Calculated properties

compound & space group & method & remark & highest optical phonon frequency at Γ [1/cm] & measured \\
\hline
α-quartz silica & #152 & DFT-PBEsol & without LO-TO splitting & 1140 & highest zone-centre phonon 1157 cm⁻¹ (1.5 K, infrared reflectivity fit) \\